Calculated properties

hafnium orthosilicate (HfSiO₄) [No. 113], P = 2.5 GPa / r²SCAN / volume 9.9 Å³/atom; vs expt.: HfSiO4 (I41/amd) at ambient pressure: volume = 10.73 Å³/atom (diffraction)
ordered Sn₀.₃₇₅Si₀.₆₂₅ [No. 6] / r²SCAN / volume 25.1 Å³/atom
Y₂Mn₂O₇ [No. 227], AFM stacking of FM (001) layers / GGA-PBEsol / volume 10.9 Å³/atom; vs expt.: Y2Mn2O7 (Fd-3m): volume = 11.03 Å³/atom (diffraction)
BaTi₂HfO₆ [No. 155] / GGA-PBEsol / volume 12.0 Å³/atom
SrCu2O3 [Cmmm], at 3 GPa / r²SCAN / volume 12.8 Å³/atom
hcp titanium, +0.5% isotropic strain within the (0001) plane / MEAM (force field) / volume 17.5 Å³/atom; vs expt.: unstrained Ti (P63/mmc): volume = 17.66 Å³/atom (diffraction)
PbBi [No. 123] / GGA-PBE / volume 32.3 Å³/atom
Pd₈In₃Bi [No. 187] / GGA-PBE / volume 17.6 Å³/atom
SrMnTiSe₄ [No. 74] / GGA-PBEsol / volume 25.0 Å³/atom
NbTi3O8 [Pmm2], +1.5% biaxial strain in the (100) plane / GGA-PBEsol / volume 17.6 Å³/atom
TaNb₂Ru₃ [No. 123], -2.4% isotropic strain within the (100) plane / SevenNet-0 (machine-learned potential) / volume 16.2 Å³/atom
Au₉InSn₂ [No. 3] / GGA-PBEsol / volume 18.3 Å³/atom
B₇N₄P₃ [No. 160], -0.75% isotropic strain within the (0001) plane / GFN1-xTB (tight binding) / volume 8.3 Å³/atom
ordered Zr₀.₅Ti₀.₅Si₂ [No. 38] / GGA-PBEsol / volume 15.2 Å³/atom
Cd2SeTe [P-4m2], -1.6% biaxial strain in the (001) plane / GGA-PBEsol / volume 30.8 Å³/atom
Ba2TiSnO6 [P4/mmm], +0.5% biaxial strain in the (001) plane / rigid-ion Morse (force field) / volume 13.5 Å³/atom